Computed values

When Ni3Sn4 in C2/m (+1.5% biaxial strain in the (001) plane) is calculated with GGA-PBE, the mean atomic volume is 18.7 Å^3/atom. As measured, unstrained Ni3Sn4 (C2/m) has a volume of 17.86 Å³/atom (diffraction). We ran GGA-PBEsol on TaTiC<sub>2</sub> in P4/mmm, tetragonal (ε = +2.4% along [100], all other strain components zero) and found that its density of electronic states g(E) within roughly 0.2 eV on either side of the Fermi level is 0.303 states/eV per atom, its average Fermi velocity is 6.874 10⁵ m/s, its strain energy per atom is 10.18 meV per atom and its uniaxial stress (+ tensile, − compressive) is 13.06 GPa. When calcite-type manganese(II) carbonate is calculated with GGA-PBE, the largest atomic spin magnetic moment is 4.194 μ_B. As measured, it has an ordered moment of 5 μB (calcite, for Mn). When NaCl-type tin(II) sulfide is calculated with GGA-PBEsol (remark: without LO-TO splitting), the top zone-centre optical mode is 42 cm-1. When Cd<sub>5</sub>Zn<sub>2</sub>SSe<sub>6</sub> in R3m, rhombohedral (+3% (10-10) biaxial strain) is calculated with MACE-MPA-0 (machine-learned potential), the mean atomic volume is 28.6 Å^3/atom. We ran PBE+D3(BJ) on AgInNF in P3m1, trigonal and found that its ρ<sub>calc</sub> is 5.931 g/cm³, its mean nearest-neighbor separation is 2.187 Å, its unit-cell parameter a is 3.685 Å and its avg. 1NN shell distance (In site) is 2.132 Å. We ran r²SCAN+rVV10 on Mn2Fe2PtNi5 in P4mm (+1% uniaxial strain along [001]) and found that its density of electronic states g(E) within roughly 0.2 eV on either side of the Fermi level is 0.749 states/eV per atom, its spin polarization around the Fermi energy is -61.30 % and its largest atomic spin magnetic moment is 3.657 μ_B. When BeGa in P-6m2 (at 8 GPa) is calculated with LDA, the mean atomic volume is 11.6 Å^3/atom.